{"formula": "Ti2CoCuAl4 intermetallic", "sg": "R-3m, No. 166", "xc": "EAM (force field)", "elastic constant C11 [GPa]": 75.69, "elastic constant C12 [GPa]": 47.64, "elastic constant C13 [GPa]": 28.26, "elastic constant C33 [GPa]": 92.61, "elastic constant C44 [GPa]": -7.29}
{"formula": "La2Cu6Ga", "sg": "P-3m1", "xc": "r2SCAN", "density [g/cm³]": 7.794, "mean distance to the nearest neighbour [Å]": 2.608, "lattice constant a [Å]": 5.490, "lattice constant c [Å]": 5.950, "mean distance from the Ga site to its 6 nearest neighbours [Å]": 2.654}
{"formula": "ScTa2In4 intermetallic", "sg": "I4/mmm, No. 139", "xc": "r²SCAN+D3(BJ)-ATM", "formation energy [eV per atom]": -0.10}
{"formula": "AlB4N5", "sg": "I-4m2, No. 119", "case": "(100) in-plane biaxial strain of -1%", "xc": "LDA", "mean electron effective mass [electron masses]": 0.50}
{"formula": "C18H12N4", "sg": "P-1, No. 2", "xc": "PET-OMat-S+D3(BJ) (machine-learned potential)", "volume [Å³ per atom]": 10.6, "experimental value": "volume = 11.19 Å³/atom (295 K, diffraction)"}
{"formula": "Rb2CuNiCl6", "sg": "P-3m1", "xc": "LDA", "density of states within about 0.2 eV of the Fermi level [states/eV per atom]": 0.769, "spin polarisation near the Fermi level [%]": -13.82, "largest spin moment on one atom [μB]": 1.273}
{"formula": "SnSeHBr", "sg": "R3m, No. 160", "xc": "LDA", "remark": "without LO-TO splitting", "highest zone-center phonon frequency [cm⁻¹]": 700}
{"formula": "cubic perovskite TlMnF3", "case": "uniaxial strain ε = -1% along [001]", "xc": "HSE06", "largest spin moment on one atom [μB]": 4.618, "experimental value": "unstrained TlMnF3 (cubic perovskite, Pm-3m): ordered moment = 4.9 μB (for Mn, 4.2 K, neutron diffraction)"}
{"formula": "In2SbAl2P5", "sg": "I-4m2", "xc": "MACE-MPA-0 (machine-learned potential)", "remark": "without LO-TO splitting", "highest zone-center phonon frequency [cm⁻¹]": 400}
{"formula": "Rb2ZnCl2Br2", "sg": "I4/mmm", "xc": "optPBE-vdW", "hole mass (harmonic mean over directions) [m_e]": 1.980, "shear modulus (Hill average) [GPa]": 7.30, "Young's modulus (Hill average) [GPa]": 19.62, "elastic constant C11 [GPa]": 34.06, "elastic constant C12 [GPa]": 12.76}
{"formula": "Sr7Bi3O2", "sg": "I4/mmm", "xc": "LDA", "volume [Å³ per atom]": 28.3}
{"formula": "CaTaNO2", "sg": "Imma, No. 74", "xc": "SevenNet-0 (machine-learned potential)", "remark": "without LO-TO splitting", "highest zone-center phonon frequency [cm⁻¹]": 935}
{"formula": "Hf2PdNi3Al2 intermetallic", "sg": "P3m1, No. 156", "case": "uniaxial strain ε = -1% along [11-20]", "xc": "PBEsol+DMFT", "calculated band gap [eV]": 0.00}
{"formula": "anti-Ruddlesden–Popper Ca4Bi2O", "case": "(100) in-plane biaxial strain of +4.5%", "xc": "PET-OMat-S (machine-learned potential)", "energy relative to the unstrained cell [meV/atom]": 27.80, "mean in-plane stress, positive in tension [GPa]": 3.401}
{"formula": "MgCd3SSe3", "sg": "P3m1, No. 156", "case": "(0001) in-plane biaxial strain of -1.5%", "xc": "r²SCANh", "calculated smallest direct gap [eV]": 2.043}
{"formula": "nickel silicide Ni5Si", "sg": "Cmmm, No. 65", "case": "(001) in-plane biaxial strain of +0.8%", "xc": "PBEsol", "longest distance from Si to its first shell of neighbours [Å]": 2.466, "strain normal to the (001) plane [%]": -1.040}